{"compound": "tetragonal ZrO2", "space_group": "P42/nmc", "method": "PBEsol", "⟨ε∞⟩": 5.546, "n∞ (orientational average)": 2.355, "birefringence n∥ − n⊥ relative to the optic axis": -0.157, "experimental value": "electronic permittivity 4.9 (tetragonal, orientation average); ZrO2 (phase not stated): size of the birefringence 0.07; ZrO2 (tetragonal, P42/nmc): refractive index 2.05 (film, visible region, approximate)"}
{"compound": "wurtzite ZnTe", "space_group": "P63mc", "method": "PBEsol", "remark": "doubtful", "⟨ε∞⟩": 8.794, "n∞ (orientational average)": 2.965, "experimental value": "ZnTe (F-43m): electronic permittivity 7.28, refractive index 3.1 (300 K, near band gap, long-wavelength side)"}
{"compound": "tetragonal SnSi4C5", "space_group": "I-4m2", "system": "[100]–[001] shear strain: +1.8%", "method": "PBE", "remark": "doubtful", "⟨ε∞⟩": 7.607, "n∞ (orientational average)": 2.758}
{"compound": "rhombohedral Cs2O", "space_group": "R-3m", "system": "-1.5% [1-100] uniaxial strain", "method": "PBE", "remark": "doubtful", "⟨ε∞⟩": 4.626, "n∞ (orientational average)": 2.151}